DFT results

According to HSE06+D3, Bi2Te3 (R-3m) has a cell volume per atom of 32.4 Å^3/atom. When it is measured, the volume is 33.87 Å³/atom (diffraction).

At the r2SCANh level, tetragonal Mg2GeO4 (P4_122, No. 91) shows a calculated smallest valence-to-conduction band separation at the same k-point of 5.61 eV, a calculated band gap with SOC of 5.60 eV, a calculated density of 4.31 g/cm^3 and an energy above the convex hull of competing phases of 30 meV/atom. In the lab, Mg2GeO4 (olivine, Pnma) shows a density of 4.029 g/cm³ (single crystal, 298 K). In the lab, Mg2GeO4 (spinel, Fd-3m) shows an optical gap of 5.1 eV (film, spectroscopic ellipsometry).